First-principles data

Q: What does DFT (r2SCAN) give for Y3Cu4Ge4 [Immm] (+1.5% uniaxial strain along [001])?
A: The lattice constant a is 4.177 Å, the lattice constant b is 6.602 Å, the lattice constant c is 14.08 Å, the density is 6.938 g/cm³, the mean distance to the nearest neighbour is 2.625 Å and the shortest distance from Cu to its first shell of neighbours is 2.487 Å.

Q: What does HSE06+D3 give for monoclinic ordered In0.5Ga0.5S0.25Se0.75 [Pm, No. 6] (-3.6% biaxial strain in the (001) plane)?
A: The lattice constant a is 6.435 Å, the lattice constant b is 3.687 Å, the lattice constant c is 8.785 Å, the density is 5.240 g/cm³, the mean distance to the nearest neighbour is 2.425 Å and the shortest distance from S to its first shell of neighbours is 2.328 Å.

In experiments on CaSnO3 (R-3), a = 5.487, c = 15.287 Å (diffraction). In experiments on CaSnO3 (perovskite type, Pnma), the density is 5.572 g/cm³ (X-ray cell volume).
Task: estimate the DFT (r2SCAN) result for ilmenite-type calcium stannate.
Answer: lattice constant a 5.515 Å, lattice constant c 15.34 Å, density 5.099 g/cm³ and mean distance to the nearest neighbour 2.107 Å

Task: estimate the hybrid DFT (HSE06) result for orthorhombic La3TaS7 [Cmcm, No. 63] (+3% biaxial strain in the (001) plane).
Answer: lattice constant a 13.84 Å, lattice constant b 8.889 Å, lattice constant c 9.019 Å, density 4.923 g/cm³, mean distance to the nearest neighbour 2.619 Å and shortest distance from S to its first shell of neighbours 2.410 Å

As measured, LiPt2 (Fd-3m) has a = 7.6 Å (diffraction).
Task: estimate the DFT-PBEsol result for cubic LiPt2 [Fd-3m, No. 227].
Answer: lattice constant a 7.343 Å, density 13.32 g/cm³ and mean distance to the nearest neighbour 2.746 Å

Q: What does DFT (r2SCAN) give for cubic LaAg5 [F-43m, No. 216]?
A: The lattice constant a is 7.890 Å, the density is 9.170 g/cm³ and the mean distance to the nearest neighbour is 2.935 Å.

Task: estimate the DFT (r2SCAN) result for monoclinic Nb2VN3 [Cm, No. 8] (+2.4% uniaxial strain along [100]).
Answer: lattice constant a 12.29 Å, lattice constant b 2.902 Å, lattice constant c 7.391 Å, density 7.616 g/cm³, mean distance to the nearest neighbour 2.129 Å and shortest distance from N to its first shell of neighbours 2.073 Å

Task: estimate the DFT (r2SCAN) result for hexagonal PtNi3Si2 [P-6m2, No. 187] (at 4.5 GPa).
Answer: lattice constant a 3.978 Å, lattice constant c 5.101 Å, density 10.15 g/cm³, mean distance to the nearest neighbour 2.337 Å, shortest distance from Pt to its first shell of neighbours 2.297 Å and longest distance from Pt to its first shell of neighbours 2.660 Å